With PBE, we obtain for hexagonal BaTe3 (P6_3/mmc, #194) a net magnetic moment μ of 0.00 μB per atom. With r2SCAN+U, we obtain for monoclinic VCrO3 (P2_1/c, #14) a ρ_calc of 5.05 g cm⁻³ and an energy above the lowest-energy combination of other phases of 4 meV atom⁻¹. With r2SCAN linear response, mean field, we obtain for hexagonal Fe2BaO4 (P6_322, #182) a linear-response MFA antiferromagnetic transition temperature T_N of 1669 K. In experiments on MnSiO3 (P-1), the volume is 11.60 Å³/atom (diffraction). With r2SCAN+U+rVV10, we obtain for rhombohedral MnSiO3 (R-3, #148) a mean atomic volume of 9.4 Å^3/atom.